MgCdZn2O4 (Amm2) was studied in GGA-PBE, where its lattice constant a equals 3.355 Å, its lattice constant b equals 7.994 Å, its lattice constant c equals 8.369 Å, its density equals 4.905 g/cm³, its mean distance to the nearest neighbour equals 2.015 Å and its shortest distance between two atoms equals 1.994 Å.

Within r2SCAN+D3(BJ), a Cl-on-Se substitution (ClSe) (site 3 of 5) in ordered WS0.75Se1.25 (P3m1) (1 of 15 replaced) is found to have a lattice constant a of 3.239 Å, a lattice constant c of 25.64 Å, a mean distance from the doped site to its 3 nearest neighbours of 2.504 Å and a change in volume per atom of -0.656 %.

L21 TiAlRu2 was studied in r²SCAN, where its lattice constant a equals 6.057 Å.

Within GGA-PBE, a Sr-on-Ba substitution (SrBa) (site 1 of 2) in Ba3HfZr2O9 (P4/mmm) (1 of 6 replaced) is found to have a lattice constant a of 4.206 Å, a lattice constant c of 12.66 Å, a mean distance from the doped site to its 12 nearest neighbours of 2.960 Å and a change in volume per atom of -1.003 %.

Within r²SCAN, a nanosheet of Sn3SSe3Te2 is found to have a lattice constant a of 3.920 Å, a lattice constant b of 20.26 Å and a height between the outermost atoms of 3.382 Å.

Within GGA-PBEsol, Si2CGe (Pmn2_1) is found to have a lattice constant a of 3.378 Å, a lattice constant b of 7.176 Å, a lattice constant c of 4.876 Å, a density of 3.956 g/cm³, a mean distance to the nearest neighbour of 2.020 Å and a shortest distance between two atoms of 1.912 Å.

A Te-on-As substitution (TeAs) (site 3 of 3) in Al6PAs3Sb2 (P1) (1 of 9 replaced) was studied in GGA-PBE, where its lattice constant a equals 4.165 Å, its lattice constant b equals 8.338 Å, its lattice constant c equals 9.255 Å, its mean distance from the doped site to its 4 nearest neighbours equals 2.758 Å and its change in volume per atom equals 1.345 %.

Within GGA-PBEsol, In substituting for Zn in MgZn2Te3 (Imm2) (1 in 10) is found to have a lattice constant a of 4.424 Å, a lattice constant b of 13.22 Å, a lattice constant c of 6.250 Å, a mean distance from the doped site to its 4 nearest neighbours of 2.902 Å and a change in volume per atom of 2.709 %.

Within GGA-PBEsol, a Bi-on-Si substitution (BiSi) in PbSiS3 (R3c) (25% Bi-doped) is found to have a lattice constant a of 6.689 Å, a lattice constant c of 20.67 Å, a mean distance from the doped site to its 3 nearest neighbours of 2.570 Å and a change in volume per atom of 0.032 %.

Within GGA-PBEsol, a Ga-on-Si substitution (GaSi) (site 3 of 6) in ordered Ge0.4Si0.6 (Cm) (1 of 18 replaced) is found to have a lattice constant a of 6.788 Å, a lattice constant b of 3.919 Å, a lattice constant c of 16.17 Å, a mean distance from the doped site to its 4 nearest neighbours of 2.420 Å and a change in volume per atom of 0.580 %.

Sb substituting for Mg (site 3 of 3) in CdMg5Te6 (C2) (1 in 15) was studied in DFT-LDA, where its lattice constant a equals 7.237 Å, its lattice constant b equals 4.227 Å, its lattice constant c equals 20.55 Å, its mean distance from the doped site to its 6 nearest neighbours equals 3.021 Å and its change in volume per atom equals 1.265 %.

Within r²SCAN, an As-on-N substitution (AsN) (next to 6 Ta) in TaWN2 (Pmm2) (1 of 12 replaced) is found to have a lattice constant a of 2.934 Å, a lattice constant b of 8.888 Å, a lattice constant c of 5.069 Å, a mean distance from the doped site to its 6 nearest neighbours of 2.405 Å and a change in volume per atom of 5.255 %.

PtNiSi2 (Pmn2_1) was studied in GGA-PBE, where its lattice constant a equals 3.524 Å, its lattice constant b equals 5.402 Å, its lattice constant c equals 5.836 Å, its density equals 9.267 g/cm³, its mean distance to the nearest neighbour equals 2.366 Å and its shortest distance between two atoms equals 2.361 Å.

As measured, BaZrO3 (Pm-3m) has a = 4.2 Å (cubic perovskite). Within GGA-PBEsol, cubic BaZrO3 (Pm-3m) is found to have a lattice constant a of 4.180 Å.

Sb2S2Te (C2/m) was studied in PBE+D3(BJ), where its lattice constant a equals 6.952 Å, its lattice constant b equals 4.018 Å, its lattice constant c equals 9.650 Å, its density equals 5.522 g/cm³, its mean distance to the nearest neighbour equals 2.774 Å and its mean distance from S to its 3 nearest neighbours equals 2.687 Å.

Within GGA-PBEsol, Ca2NH (P-3m1) is found to have a lattice constant a of 3.465 Å, a lattice constant c of 6.076 Å, a density of 2.501 g/cm³, a mean distance to the nearest neighbour of 2.445 Å and a shortest distance between two atoms of 2.371 Å.

Within GGA-PBEsol, MnFePtNi (P4mm) is found to have a lattice constant a of 2.684 Å and a lattice constant c of 6.988 Å.

When TlS (I4/mcm) is measured, a = 7.77, c = 6.79 Å (TlSe type, normal conditions) and the density is 7.62 g/cm³ (tetragonal). tetragonal TlS (I4/mcm) was studied in r²SCAN, where its lattice constant a equals 7.876 Å, its lattice constant c equals 6.900 Å, its density equals 7.338 g/cm³, its mean distance to the nearest neighbour equals 2.778 Å and its mean distance from Tl to its 4 nearest neighbours equals 2.982 Å.

Within GGA-PBEsol, Bi substituting for Te (site 2 of 4) in Sb2Te3 (Immm) (16.7% Bi) is found to have a lattice constant a of 4.340 Å, a lattice constant b of 6.288 Å, a mean distance from the doped site to its 6 nearest neighbours of 3.142 Å and a change in volume per atom of 0.914 %.

In the lab, LaAu (Cmcm) shows a = 3.95, b = 11.2, c = 4.78 Å (on the paper's own axes). LaAu (Cmcm) was studied in r²SCAN, where its lattice constant a equals 3.989 Å, its lattice constant b equals 11.52 Å and its lattice constant c equals 4.815 Å.

ordered Sn1.5Ge1.5N4 (Pm) was studied in GGA-PBE, where its lattice constant a equals 8.491 Å, its lattice constant b equals 3.283 Å and its lattice constant c equals 8.535 Å.

Within GGA-PBEsol, Zn4GeSiO8 (P3m1) is found to have a lattice constant a of 5.985 Å and a lattice constant c of 4.939 Å.

TiW2HfSi4 (Pmm2) was studied in DFT-LDA, where its lattice constant a equals 2.968 Å, its lattice constant b equals 7.915 Å and its lattice constant c equals 5.115 Å.

Within GGA-PBE, a Si-on-P substitution (SiP) in ordered NbAs0.5P0.5 (Imm2) (1 of 9 replaced) is found to have a lattice constant a of 3.400 Å, a lattice constant b of 3.432 Å, a lattice constant c of 11.59 Å, a mean distance from the doped site to its 6 nearest neighbours of 2.599 Å and a change in volume per atom of 0.332 %.